Simulation summary

Within r2SCAN+rVV10, SrLa4Zn5 (space group P4/mmm) is found to have a shear modulus μ of 27 GPa and a Young modulus of 67 GPa.
wurtzite-derived orthorhombic zinc tin nitride (space group Pna21) was studied in strained cells' levels (r2SCAN, without spin-orbit coupling), where its conduction-band deformation potential equals 3.8 eV.
ZnTeO4(1 0 0) surface (space group P2/c) was studied in r2SCAN+rVV10, where its surface energy σ equals 1.15 J m⁻².
Within DFT (r2SCAN), Sc2Si (space group Pnma) is found to have an rms Fermi velocity of 2.35 10⁵ m/s, a plasma frequency ωp along a of 1.26 eV, a plasma frequency along the b axis of 2.24 eV and a c-axis plasma frequency of 1.69 eV.
Hf3Al2(1 1 0) surface (space group P42/mnm) was studied in DFT (r2SCAN), where its surface energy σ equals 2.08 J m⁻².
Within hybrid DFT (HSE06), chalcopyrite copper aluminum disulfide is found to have a static k value of 7.4. When CuAlS2 (I-42d) is measured, the static permittivity is 7.
Within DFT (r2SCAN), the (100) surface of Mg2IrAl (space group F-43m) is found to have a surface energy σ of 1.04 J m⁻².
Within DFT (r2SCAN), Hf2ZrC2(0001) surface (space group R-3m) is found to have a surface energy σ of 1.83 J m⁻².
ZnSnF4 (space group Cmc21) was studied in r2SCANh, where its net magnetization equals 0.00 μ_B/atom.
Zr2CoNi (space group Fm-3m) was studied in DFT (r2SCAN), where its largest atomic magnetic moment equals 1.49 Bohr magnetons, its Js equals 0.03 T, its abs((N_↑ − N_↓)/(N_↑ + N_↓)) at EF equals 4 % and its energy of the lowest non-ferromagnetic order relative to the ferromagnetic state equals 5 meV per magnetic atom.
Within AMSET without the carriers' screening of phonons (r2SCAN's bands fitted to HSE06's, with spin-orbit coupling), CdSbS2Br (space group C2/m) is found to have a relative contribution of polar optical phonons to hole scattering in the pure crystal at 600 K of 96 %, a best-to-worst-axis S²σ ratio at 600 K from AMSET, at the hole concentration that maximises the best-axis S²σ of 9.4, a (S²σ)_max for hole doping along the highest-PF axis (AMSET, T = 600 K) of 8.8 μW/(cm K²), a p-type conductivity at p = 10¹⁹ cm⁻³ and 600 K (AMSET) of 3 S/cm and a hole mobility at p = 10¹⁹ cm⁻³ and 600 K (AMSET) of 2 cm² V⁻¹ s⁻¹.
Within r2SCAN+rVV10, PdGe2 (space group Pnnm) is found to have a net magnetization of 0.00 μ_B/atom.
Within Boltzmann equation in r2SCAN, CuMg2GaS4 (space group I-42m) is found to have a fractional contribution of intermode tunnelling to κph at T = 300 K from the phonon Boltzmann equation in r2SCAN of 2.72 %, a κph anisotropy ratio (max/min, 300 K, r2SCAN-BTE) of 1.16, a minimum principal component of κph(300 K) from the BTE at the r²SCAN level of 5.88 W/(m K), a mean fractional phonon linewidth at T = 300 K from r²SCAN Boltzmann transport calculations of 2.31 % and a directionally averaged lattice contribution to the thermal conductivity at 300 K (DFT, r2SCAN) of 6.5 W/(m K).
MoSi2-type TaNi2 was studied in DFT (r2SCAN), where its density ρ equals 12.80 g/cm^3, its E_compound − E_competing phases equals 4 meV/atom, its E_coh equals 6.07 eV atom⁻¹ and its DOS at the Fermi level equals 0.39 per eV per atom.
SrPdGa3 (space group Cmcm) was studied in DFT (r2SCAN), where its calculated E_gap equals 0.00 eV.
orthorhombic bismuth selenide(1 0 0) surface was studied in r2SCAN+rVV10, where its surface energy σ equals 0.25 J m⁻².